Calculated properties

* Hf5 N6 Ta1 in #38, +1.6% (001) biaxial strain: PBE density of states N(E) averaged over approximately EF ± 0.4 eV 0.301 states/eV per atom, strain-induced change in total energy 10.44 meV per atom, mean in-plane normal stress in the tension-positive convention 8.944 GPa
* S2 Se2 W1 Zr1 in #6: PBE+D3(BJ) ΔHf -0.94 eV atom⁻¹
* Ga1 In3 N4 in #6, -1% (001) biaxial strain: GFN1-xTB (tight binding) atomic volume 15.9 Å³ per atom
* Al1 C2 V3 in #194: rSCAN theoretical band gap 0.00 eV
* ZrTi5N6 in C2/m, +0.5% uniaxial strain along [100]: PBEsol density of states N(E) averaged over approximately EF ± 0.4 eV 0.410 states/eV per atom, strain-induced change in total energy 0.303 meV per atom, uniaxial stress σ (positive in tension) 2.112 GPa
* Ta2TiVC4 in Pmmm, -0.8% biaxial strain in the (010) plane: PET-OMat-S (machine-learned potential) strain-induced change in total energy 2.880 meV per atom, mean in-plane normal stress in the tension-positive convention -5.595 GPa
* ZrCu2Hg in Fm-3m: PBEsol ΔHf -0.22 eV atom⁻¹
* Cd1 In2 Se4 in #121: PBE atomic volume 29.9 Å³ per atom
* Nb1 O5 W1 in #107, lattice fixed to that of TiWO5: rSCAN theoretical band gap 0.00 eV
* C14 HfAl2 in P63/mmc, -1.6% biaxial strain in the (0001) plane: PBEsol atomic volume 16.5 Å³ per atom
* B2 C2 Ge3 Hg3 in #187: PBEsol atomic volume 16.2 Å³ per atom
* Ca1 O6 Sr1 Ti2 in #121: PBEsol lowest optical phonon frequency at Γ (imaginary shown as negative) -87.75 1/cm
* L12 NbRu3 in Pm-3m, at 7.5 GPa: PET-OMAD-S (machine-learned potential) atomic volume 13.9 Å³ per atom
* TiVO4 in I-4m2, +1% uniaxial strain along [001]: CHGNet 0.3.0 (machine-learned potential) atomic volume 11.7 Å³ per atom
* NaCl-type NaBr: RPBE atomic volume 29.6 Å³ per atom [measured: volume = 26.65 Å³/atom (305 K, diffraction)]
* tetragonal CaTiO3 perovskite, under uniaxial strain of -3% in the [110] direction: PET-OMAD-S (machine-learned potential) strain-induced change in total energy 9.237 meV per atom, uniaxial stress σ (positive in tension) -9.251 GPa
* Bi3 Sb1 Se3 Te3, freestanding sheet: r2SCAN (remark: doubtful) electron affinity (EA) 4.82 eV
* In3GaTeSe3 in P3m1: PET-MAD-S 1.6+D3(BJ) (machine-learned potential) bulk modulus K 28 GPa
* Hg2 Pb3 Te5 in #12, +2.4% (100) biaxial strain: r2SCAN density of states N(E) averaged over approximately EF ± 0.2 eV 0.239 states/eV per atom
* Pb6PAs3 in R-3m, +0.5% biaxial strain in the (0001) plane: LAK (remark: doubtful: the k-mesh, or the interpolation on it, may be too coarse) density of states at the Fermi energy 0.090 states/eV per atom
* ScInN2 in R-3m: PET-MAD-S 1.6+D3(BJ) (machine-learned potential) bulk modulus K 201 GPa
* As1 B3 N2 in #12: PET-OMat-S (machine-learned potential) (remark: doubtful: it includes the strain energy of another functional's geometry) ΔHf -0.43 eV atom⁻¹
* Ca1 Hf1 P4 Pd4 in #12: MACE-MPA-0 (machine-learned potential) (remark: without LO-TO splitting) highest Γ-point phonon frequency 421 1/cm
* Ge3Si in R3m, -0.75% biaxial strain in the (0001) plane: PBEsol (remark: without LO-TO splitting) highest Γ-point phonon frequency 398 1/cm